Computed values

Crystal, Symmetry, Case, Method, Remark, Result, measured
SrCaMg4O6, C2/m, -, r2SCAN+rVV10, -, CBM effective mass 0.42 m_0, -
CoAu5, P4/mmm, "(101) surface, 11.1 Å film", HSE06, "doubtful: the cells may be in different spin or electronic states, so their differences needn't come from the stated change", DOS within ~0.2 eV of E_F 0.274 states/eV per atom; spin polarization ratio near the Fermi energy -4.19 %; max. atomic spin moment m_s 2.385 Bohr magnetons, -
WSb₂S, "C2/m, No. 12", "(010) surface plane, 6.4 Å film", r²SCAN, -, average nearest-neighbor distance ⟨d_NN⟩ 2.541 Å; separation of the film's two opposite outermost atomic planes 5.220 Å; closest atom–atom distance 2.247 Å, -
ordered Sr₄Te₀.₅Se₂.₅, "C2/m, No. 12", -, HSE06, -, DOS within ~0.4 eV of E_F 0.174 states/eV per atom, -
Nb₂VPd₉, "P4/mmm, No. 123", "neutral palladium vacancy defect (site 3 of 4), 24-atom cell", GGA-PBEsol, -, spin polarization ratio near the Fermi energy 47.13 %; net spin magnetisation per cell 6.264 Bohr magnetons; max. atomic spin moment m_s 2.155 Bohr magnetons, -
PdAu₄Ag₃, "I4/mmm, No. 139", "(100) surface plane, 6.1 Å film", r²SCAN, -, average nearest-neighbor distance ⟨d_NN⟩ 2.845 Å; separation of the film's two opposite outermost atomic planes 4.142 Å; closest atom–atom distance 2.814 Å, -
Rb₂LiVS₄, "Fddd, No. 70", "(010) surface plane, 16.3 Å film", LDA, -, E_vac − E_CBM 3.99 eV, -
Fe₄NiGa₂, "R3̄m, No. 166", "neutral carbon in an interstitial position, 28-atom cell", BLYP, doubtful, net spin magnetisation per cell 34.66 Bohr magnetons, -
Ti₂Mo, "I4/mmm, No. 139", "(001) surface plane, 9.4 Å film", HSE06, doubtful: it includes the strain energy of another functional's geometry, E_surf 1.47 J m⁻², -
BiAs5Sb2Se4Te8, Pm, -, r2SCAN+D3(BJ), -, V/N 28.6 Å³/atom, -
RuP, C2/m, -, LDA, -, DOS within ~0.4 eV of E_F 0.488 states/eV per atom, -
SnHg₃S₄, "P4̄3m, No. 215", -, PET-OMat-S (machine-learned potential), -, V/N 28.8 Å³/atom, -
In3GaSe3S, Pm, "sheet, 1 layer", HSE06+D3(BJ), doubtful, ionization energy 6.40 eV, -
NbNi₂Cu, "Pmmn, No. 59", -, GGA-PBEsol, -, calculated electronic band gap 0.00 eV, -
MnGaAl, "P4₂/mmc, No. 131", -, mBEEF, -, DOS within ~0.4 eV of E_F 0.455 states/eV per atom; spin polarization ratio near the Fermi energy -19.79 %; max. atomic spin moment m_s 2.355 Bohr magnetons, -
thortveitite (Sc2Si2O7), C2/m, "Na substituting for Sc, 1 in 6", GGA-PBEsol, doubtful: the cell isn't fully relaxed, net spin magnetisation per cell 2 Bohr magnetons; max. atomic spin moment m_s 0.244 Bohr magnetons, -
Sc₆O₅, "C2/m, No. 12", -, BLYP, -, DOS within ~0.4 eV of E_F 0.503 states/eV per atom, -
W₂N, "P6₃/mmc, No. 194", "sulfur substitutional on nitrogen, 1 in 8", r²SCAN, -, a 2.885 Å; cell length c 10.37 Å; mean distance between the dopant and its 6 nearest neighbours 2.293 Å; relative variation of the volume per atom 2.851 %, -
Zr₂Si, "I4/mcm, No. 140", "magnesium substitutional on zirconium, 1 in 16", PET-OMat-S (machine-learned potential), -, energy of substitution 1.50 eV, -
CuMoO₄-III, "P1̄, No. 2", "cobalt substitutional on copper, 1 in 4", GAM, "not the ground state; doubtful: the moment doesn't fit the electron count, so bands are partly filled on this k-mesh", net spin magnetisation per cell 5.03 Bohr magnetons; max. atomic spin moment m_s 2.710 Bohr magnetons, -
Ir₄ZnSn₇, "Amm2, No. 38", middle pair, r2SCAN+SOC, doubtful: it includes the strain energy of another functional's geometry, pair interaction energy E_int (negative values indicate attraction) 0.013 eV, -
B3 MgS, -, -, AFQMC, -, B_0 61 GPa, "MgS (Fm-3m): bulk modulus = 78.9 GPa (powder, high-pressure equation of state)"
ordered InP₀.₈As₀.₂, "R3̄m, No. 166", "(112̄0) surface plane, 5.8 Å film", r²SCAN, -, E_surf 0.82 J m⁻², -
body-centered cubic V, -, "titanium on a lattice site, 12.5% Ti", BLYP, -, DOS within ~0.4 eV of E_F 1.851 states/eV per atom, -